| formula | symmetry | system | method | remark | result | experiment |
|---|---|---|---|---|---|---|
| L12 Cu3Ag | - | -2% (001) biaxial strain | r2SCAN | without LO-TO splitting | highest zone-center phonon frequency 237 cm-1 | - |
| rhombohedral MgZn4O5 | #166 | -1% (0001) biaxial strain | MACE-MPA-0 (machine-learned potential) | - | volume 10.0 Å³/atom | - |
| tetragonal Y2ScInN4 | #119 | - | PET-MAD-S 1.6+D3(BJ) (machine-learned potential) | - | volume 13.3 Å³/atom | - |
| trigonal Ge3Sn2C3 | #156 | - | rev-vdW-DF2 | - | density of states within about 0.2 eV of the Fermi level 0.314 states/eV per atom | - |
| monoclinic Zr2SSe2Te | #8 | - | LDA | doubtful | density of states within about 0.2 eV of the Fermi level 0.138 states/eV per atom | - |
| trigonal LiCrTe2 | #164 | - | HSE03 | - | largest spin moment on one atom 3.388 μB | ordered moment 2.36 μB (for Cr, 4 K, neutron powder diffraction) |
| orthorhombic FePd2Pt | #47 | +1.6% [010] uniaxial strain | SevenNet-l3i5 (machine-learned potential) | - | volume 14.7 Å³/atom | - |
| monoclinic Hf2VPtSi4 | #6 | +1% [100] uniaxial strain | SCAN | - | density of states within about 0.2 eV of the Fermi level 0.485 states/eV per atom | - |
| δ-molybdenum mononitride | #186 | +1.5% (0001) biaxial strain | LDA | - | lattice constant a 5.737 Å; lattice constant c 5.537 Å; density 9.255 g/cm³; mean distance to the nearest neighbour 2.127 Å; shortest distance from N to its first shell of neighbours 2.114 Å; longest distance from N to its first shell of neighbours 2.200 Å | unstrained MoN (hexagonal delta, P63mc): a = 5.742, c = 5.619 Å (powder XRD); unstrained MoN (hexagonal): density 9.2 g/cm³ (298 K) |
| SbAsSe2Te | - | 2D sheet | PBE | doubtful | electron affinity 3.92 eV | - |
| Ti2CuAl | Pmmm | - | PBEsol | - | density of states within about 0.2 eV of the Fermi level 0.956 states/eV per atom; mean Fermi velocity 3.165 10⁵ m/s | - |
| cubic B4P3N | #215 | - | PBE | - | volume 10.2 Å³/atom | - |